{"compound": "orthorhombic barium aluminum sulfide (BaAl2S4)", "space_group": "Cccm", "method": "vdW-DF2", "theoretical electronic band gap [eV]": 3.64, "experiment": "BaAl2S4 (cubic, Pa-3): band gap = 4.1 eV"}
{"compound": "KGdS2", "space_group": "R-3m", "method": "hybrid DFT (HSE06)", "remark": "doubtful: the k-points may have missed a band edge, or a crossing of bands", "theoretical max. energy gap near EF [eV]": 3.259, "theoretical HOMO-LUMO energy gap ΔEHL [eV]": 3.259, "experiment": "KGdS2 (R-3m): band gap = 3.76 eV (doped, band edge in photoluminescence excitation)"}
{"compound": "monoclinic HLuOSe", "space_group": "P21/m", "method": "hybrid DFT (HSE06)", "theoretical electronic band gap [eV]": 3.18}
{"compound": "rhombohedral sodium chromium selenide (NaCrSe2)", "space_group": "R3m", "system": "(11-20) face, 7.4 Å slab", "method": "hybrid DFT (HSE06)", "valence band maximum below the vacuum level [eV]": 5.09}
{"compound": "Hf2Zn", "space_group": "I4/mmm", "system": "(100) surface, 11.2 Å film", "method": "OFR2", "work function φ [eV]": 3.63}
{"compound": "tetragonal iron cobalt hafnium silicide (FeCoHfSi2)", "space_group": "I-4m2", "system": "(100) face, 3.8 Å slab", "method": "DFT (r2SCAN)", "average nearest-neighbor distance ⟨dNN⟩ [Å]": 2.345, "z_max − z_min of the slab's atomic positions [Å]": 3.550, "separation of the closest pair of atoms [Å]": 2.232}
{"compound": "intermetallic ThPb3", "system": "(111) film, ~11 Å thick, outermost Pb replaced by In", "method": "DFT-PBEsol", "remark": "doubtful", "work function φ [eV]": 3.79}
{"compound": "MgIn2P2", "space_group": "P63/mmc", "system": "(10-10) surface, 10.2 Å film", "method": "DFT (r2SCAN)", "average nearest-neighbor distance ⟨dNN⟩ [Å]": 2.608, "z_max − z_min of the slab's atomic positions [Å]": 10.61, "separation of the closest pair of atoms [Å]": 2.571}